Simulation summary

crystal  symmetry  system  theory  remark  result  measured
cubic SnLi<sub>2</sub>Pb  Fm-3m  -  PET-OMat-S (machine-learned potential)  -  V/N 21.7 Å³/atom  -
monoclinic Ni<sub>5</sub>CoIr<sub>2</sub>Si<sub>8</sub>  Pm  [010] axis strained uniaxially by -1%  LDA  -  DOS near E<sub>F</sub> (about ±0.4 eV) 0.329 states/eV per atom  -
cubic tricobalt tetraoxide  -  -  PBEsol  -  heat of formation -1.11 eV/atom  formation enthalpy -892 kJ/mol (298 K, thermochemical tables)
tetragonal BiBa<sub>4</sub>Sb  I4mm  (001)-plane biaxial strain: -0.8%  PET-MAD-S 1.6 (machine-learned potential)  -  energy difference ΔE with respect to the unstrained lattice 0.856 meV/atom; average in-plane stress (tensile positive) -0.397 GPa  -
orthorhombic Sr<sub>6</sub>SiGeO<sub>2</sub>  Pmma  Pmma ordering, 67% unlike pairs  PBE+D3  doubtful: it includes the strain energy of another functional's geometry  heat of formation -1.41 eV/atom  -
NbWO5  I4mm  at 8 GPa  PBE  -  V/N 17.6 Å³/atom  -
monoclinic ordered Mg<sub>0.5</sub>Zn<sub>0.5</sub>O  Cm  -  PET-OMat-S (machine-learned potential)  -  V/N 12.3 Å³/atom  -
AuCuI2  P3m1  -  WC  -  bulk modulus B 40 GPa  -
rhombohedral NaNCO  R3m  -  PBEsol  without LO-TO splitting  ω<sub>max</sub>(Γ) 2268 cm⁻¹  -
cubic TiVSi  F-43m  -  r2SCAN  -  DOS near E<sub>F</sub> (about ±0.2 eV) 0.860 states/eV per atom; average electron speed at the Fermi level 3.213 10⁵ m/s; electron spin polarization in an energy window around E<sub>F</sub> 4.82 %; max. atomic spin moment m<sub>s</sub> 2.657 μB  -
cubic ReCa<sub>2</sub>LiO<sub>6</sub>  Fm-3m  -  PBE  -  heat of formation -2.33 eV/atom  -
LiScAuSn  F-43m  -  PBEsol  -  DOS near E<sub>F</sub> (about ±0.2 eV) 0.540 states/eV per atom; average electron speed at the Fermi level 4.120 10⁵ m/s; elastic constant C<sub>11</sub> 81.64 GPa; elastic constant C<sub>12</sub> 87.08 GPa; elastic constant C<sub>44</sub> 47.67 GPa  -
cubic Ni<sub>16</sub>Gd<sub>6</sub>Ge<sub>7</sub>  Fm-3m  -  PBE+U  -  unit cell dimension a 12.03 Å  -
cubic Zn<sub>3</sub>Ta  Pm-3m  -  r2SCAN  -  calculated band gap E<sub>g</sub> 0.00 eV  -
BaSr2Hf3O9  P4/mmm  -  PBEsol  -  heat of formation -3.48 eV/atom  -
sulvanite-type copper tantalum selenide  -  [111] axis strained uniaxially by +0.8%  r2SCAN  -  electron effective mass m* 1.06 m_e  -
orthorhombic TaTi<sub>3</sub>Si<sub>4</sub>  Pmmm  [001] axis strained uniaxially by -3.6%  MACE-MPA-0 (machine-learned potential)  -  V/N 14.9 Å³/atom  -
orthorhombic AlB<sub>3</sub>N<sub>4</sub>  Imm2  pressurized to 8 GPa  GFN1-xTB (tight binding)  -  V/N 8.7 Å³/atom  -
rhombohedral Pt<sub>3</sub>FeNb<sub>2</sub>  R-3m  -  PBEsol  not the ground state  V/N 15.4 Å³/atom  -
In4PAs2Sb  Pm  -  PBEsol  -  heat of formation -0.13 eV/atom  -
trigonal HfSSe  P3m1  [1-100] axis strained uniaxially by +0.75%  GW (G0W0@PBE)  -  calculated minimum direct band gap 2.410 eV  -
GaZnInO4  R3m  -  r2SCAN  -  V/N 11.6 Å³/atom  -
orthorhombic ZnMgSSe  Pmm2  [001] axis strained uniaxially by +2%  GW (G0W0@PBE)  -  calculated band gap E<sub>g</sub> 3.05 eV  -
In2MgPb  P63/mmc  -  PBE  -  calculated band gap E<sub>g</sub> 0.00 eV  -